Simulation summary

PBEsol run on orthorhombic W2Si3Ge(010) in Amm2, film 4.6 angstroms in thickness (remark: doubtful) finished: density of states within about 0.2 eV of the Fermi energy = 0.844 states/eV per atom
HSE06 run on orthorhombic TiTa6W5(001) in Immm, film 6.8 angstroms in thickness finished: density of states within about 0.2 eV of the Fermi energy = 0.804 states/eV per atom
PBEsol run on RuPtZnAl in F-43m finished: density of states within about 0.2 eV of the Fermi energy = 0.296 states/eV per atom, Fermi-surface average of v_F = 7.724 10⁵ m/s, Hill-averaged shear modulus G_H = 104.8 GPa, Young's modulus E in the Hill approximation = 270.6 GPa, elastic constant C11 = 327.6 GPa, elastic constant C12 = 159.9 GPa
r2SCAN+SOC run on monoclinic Ag2GaAl6(100) in C2/m, film 16.9 angstroms in thickness finished: density of states within about 0.2 eV of the Fermi energy = 0.420 states/eV per atom
r2SCAN+SOC run on monoclinic CaZr5N6(010) in C2/m, film 4.9 angstroms in thickness (remark: doubtful) finished: density of states within about 0.2 eV of the Fermi energy = 0.349 states/eV per atom
r2SCAN run on Sc5ZrSb6 in C2/m, (010) surface, 6.1 Å film finished: density of states within about 0.2 eV of the Fermi energy = 0.596 states/eV per atom
LDA run on Mo2Pd3 in I4/mmm, (101) surface, 8.1 Å film finished: density of states within about 0.2 eV of the Fermi energy = 1.065 states/eV per atom
r2SCAN run on ZrInSb2 in Amm2, (010) surface, 4.0 Å film finished: density of states within about 0.2 eV of the Fermi energy = 0.833 states/eV per atom
PBEsol run on orthorhombic Ag6ZnSn2 in Immm finished: density of states within about 0.2 eV of the Fermi energy = 0.318 states/eV per atom, Hill-averaged shear modulus G_H = 18.02 GPa, Young's modulus E in the Hill approximation = 50.65 GPa, ν_VRH = 0.405, aggregate compressional wave velocity V_P = 3.473 km/s, transverse sound velocity v_t of the polycrystalline aggregate = 1.386 km/s
PBEsol run on rhombohedral SrNiGe2 in R-3m finished: density of states within about 0.2 eV of the Fermi energy = 0.333 states/eV per atom, Fermi-surface average of v_F = 6.640 10⁵ m/s
HSE06 run on Co2NiSi3, (11-20) film, about 8 Å thick ({110} on the underlying cubic axes) finished: density of states within about 0.2 eV of the Fermi energy = 0.381 states/eV per atom
MS-B86bl run on tetragonal Mg7InSn2(100) in I4/mmm, film 9.6 angstroms in thickness finished: density of states within about 0.2 eV of the Fermi energy = 0.290 states/eV per atom
HSE06 run on tetragonal Sc3HfCu2(110) in P4/mmm, film 9.0 angstroms in thickness finished: density of states within about 0.2 eV of the Fermi energy = 0.702 states/eV per atom
rVV10 run on monoclinic MnTa2S6 in C2/m finished: density of states within about 0.2 eV of the Fermi energy = 0.266 states/eV per atom, spin polarisation near the Fermi level = -66.25 %, Hill-averaged shear modulus G_H = 20.97 GPa, Young's modulus E in the Hill approximation = 54.29 GPa, largest on-site spin moment = 1.444 μ_B, ν_VRH = 0.295
r2SCAN run on hexagonal Fe3Sn in P6_3/mmc finished: density of states within about 0.2 eV of the Fermi energy = 0.545 states/eV per atom, spin polarisation near the Fermi level = -28.52 %, largest on-site spin moment = 2.609 μ_B; vs measured: ordered moment 2.2 μB (for Fe, saturation magnetisation)
LDA run on Cu8As in I4/mmm, (110) surface, 10.8 Å film finished: density of states within about 0.2 eV of the Fermi energy = 0.318 states/eV per atom
SG4 run on tetragonal ScZr5Ru4(101) in P4/mmm, film 12.7 angstroms in thickness finished: density of states within about 0.2 eV of the Fermi energy = 0.903 states/eV per atom
PBEsol run on β-polonium finished: density of states within about 0.2 eV of the Fermi energy = 0.571 states/eV per atom, Fermi-surface average of v_F = 15.85 10⁵ m/s
r2SCAN run on tetragonal Sc2Mn2CSi2 in I4/mmm finished: density of states within about 0.2 eV of the Fermi energy = 0.648 states/eV per atom, spin polarisation near the Fermi level = -23.01 %, largest on-site spin moment = 3.113 μ_B
optB88-vdW run on Sr2Ni3, slab model of the (110) surface, thickness ≈ 9 Å finished: density of states within about 0.2 eV of the Fermi energy = 1.014 states/eV per atom
r2SCAN run on tetragonal Mg5Zr4 in I4/mmm finished: density of states within about 0.2 eV of the Fermi energy = 0.608 states/eV per atom
r2SCAN run on orthorhombic TaWMo(100) in Fmm2, film 4.8 angstroms in thickness finished: density of states within about 0.2 eV of the Fermi energy = 1.262 states/eV per atom
PBEsol run on Ir5Pd in P-3m1, (10-10) surface, 7.0 Å film (remark: doubtful) finished: density of states within about 0.2 eV of the Fermi energy = 1.242 states/eV per atom
LDA run on rhombohedral YZrPSe(11-20) in R3m, film 7.5 angstroms in thickness finished: density of states within about 0.2 eV of the Fermi energy = 0.561 states/eV per atom
PBEsol+D3 run on Li2AuSn2 in I41/amd, (001) surface, 9.8 Å film (remark: doubtful) finished: density of states within about 0.2 eV of the Fermi energy = 0.466 states/eV per atom
HSE06 run on hexagonal iridium monoboride in P-6m2 finished: density of states within about 0.2 eV of the Fermi energy = 0.286 states/eV per atom, Fermi-surface average of v_F = 5.609 10⁵ m/s
WC run on B2 GdCu(110), film 14.6 angstroms in thickness finished: density of states within about 0.2 eV of the Fermi energy = 1.073 states/eV per atom, spin polarisation near the Fermi level = -12.02 %, largest on-site spin moment = 7.004 μ_B
PBEsol run on hexagonal ScAuIn(11-20) in P-6m2, film 9.3 angstroms in thickness finished: density of states within about 0.2 eV of the Fermi energy = 1.059 states/eV per atom
rev-vdW-DF2 run on tetragonal Hf4C3N(110) in P4/mmm, film 4.6 angstroms in thickness finished: density of states within about 0.2 eV of the Fermi energy = 0.268 states/eV per atom
PBEsol run on BaSrAu4 in P6/mmm, (11-20) surface, 9.5 Å film finished: density of states within about 0.2 eV of the Fermi energy = 0.389 states/eV per atom
LDA run on tetragonal CoPd3 in I4/mmm finished: density of states within about 0.2 eV of the Fermi energy = 1.187 states/eV per atom, Fermi-surface average of v_F = 2.877 10⁵ m/s, spin polarisation near the Fermi level = -57.08 %, largest on-site spin moment = 1.978 μ_B; vs measured: CoPd3 (phase not stated): ordered moment 2 μB (for Co, neutron diffraction)
r2SCAN+D3(BJ) run on Sc2ZrO in P63/mmc, (10-10) surface, 5.4 Å film (remark: doubtful: the average over energy may be far from the value at the Fermi level itself, and can even change the other way) finished: density of states within about 0.2 eV of the Fermi energy = 1.002 states/eV per atom